{"formula": "CuFeI4", "sg": "P2/m", "xc": "LDA", "magnetic moment [μB per atom]": 0.75}
{"formula": "TiBiRu2O6", "sg": "R3", "xc": "optB88-vdW", "magnetic moment [μB per atom]": 0.10}
{"formula": "Ni (110)", "sg": "Fm-3m", "case": "t_film = 11.0 Å", "xc": "GGA-PBEsol", "magnetic moment [μB per atom]": 0.65}
{"formula": "CoPdGe (100)", "sg": "P4/nmm", "case": "t_film = 8.9 Å", "xc": "GGA-PBEsol", "magnetic moment [μB per atom]": 0.25}
{"formula": "GdPd2P2", "sg": "I4/mmm", "xc": "PBE+U", "magnetic moment [μB per atom]": 1.41}
{"formula": "Mo3Fe3Ge2", "sg": "Pmmm", "xc": "GGA-PBE", "magnetic moment [μB per atom]": 0.75}
{"formula": "CoAl (10-10)", "sg": "P63/mmc", "case": "t_film = 7.0 Å", "xc": "GGA-PBEsol", "remark": "doubtful: the cells may differ in a second way, such as a distortion that only some of them made, so their differences needn't come from the stated change", "magnetic moment [μB per atom]": 0.25}
{"formula": "Fe2Ni", "sg": "Immm", "xc": "r²SCAN", "magnetic moment [μB per atom]": 2.09}
{"formula": "TaMoIr2Si2", "sg": "Pmc21", "xc": "r²SCAN", "magnetic moment [μB per atom]": 0.13}
{"formula": "CrTaO4", "sg": "Cmmm", "xc": "GGA-PBE", "magnetic moment [μB per atom]": 0.50}
{"formula": "ilmenite TiFeO3 (10-11)", "sg": "R-3", "case": "t_film = 8.3 Å", "xc": "HSEsol", "magnetic moment [μB per atom]": 0.80}
{"formula": "Li2CoTiO4 (010)", "sg": "C2/m", "case": "t_film = 7.4 Å", "xc": "GGA-PBE", "remark": "doubtful", "magnetic moment [μB per atom]": 0.38}
{"formula": "MnHgSSe (11-20)", "sg": "P3m1", "case": "t_film = 4.1 Å", "xc": "GGA-PBEsol", "magnetic moment [μB per atom]": 1.25}
{"formula": "ordered FeSe0.5Te0.5 (11-20)", "sg": "P-6m2", "case": "t_film = 6.0 Å", "xc": "GGA-PBE", "magnetic moment [μB per atom]": 1.15}
{"formula": "RuNiAl2", "case": "(110)-oriented slab, ca. 10 Å thick, outermost aluminum exchanged for copper", "xc": "GGA-PBEsol", "magnetic moment [μB per atom]": 0.02}
{"formula": "awaruite (Ni3Fe)", "case": "(111) surface, t_film = 4.1 Å", "xc": "LDA", "magnetic moment [μB per atom]": 1.17}
{"formula": "NiPO3", "sg": "C2/m", "case": "nanosheet, 1L", "xc": "HSEsol", "remark": "not the ground state", "magnetic moment [μB per atom]": 0.40}
{"formula": "Ru2Co3Rh", "sg": "P3m1", "xc": "GGA-PBEsol", "magnetic moment [μB per atom]": 0.65}
{"formula": "Ba4TiFeTa2O12", "sg": "I4/mmm", "xc": "HSE", "magnetic moment [μB per atom]": 0.20}
{"formula": "Fe3Sn", "sg": "Fm-3m", "measured": "Fe3Sn (P63/mmc): net moment = 1.7 μB/atom (at 2 K, by SQUID magnetometry, on a single crystal)", "xc": "GGA-PBEsol", "magnetic moment [μB per atom]": 1.53}
{"formula": "TaVO4", "sg": "Cmmm", "case": "(100) surface, 6.6 Å film", "xc": "vdW-DF", "magnetic moment [μB per atom]": 0.30}
{"formula": "bcc Fe", "sg": "Im-3m", "measured": "saturation moment per atom = 2.2 μB (bulk)", "xc": "GGA-PBEsol", "magnetic moment [μB per atom]": 2.14}
{"formula": "FeAl", "sg": "R-3m", "xc": "GGA-PBEsol", "magnetic moment [μB per atom]": 0.34}
{"formula": "MnBi2Te4", "sg": "R-3m", "case": "nanosheet, 2L", "xc": "TPSS", "magnetic moment [μB per atom]": 0.71}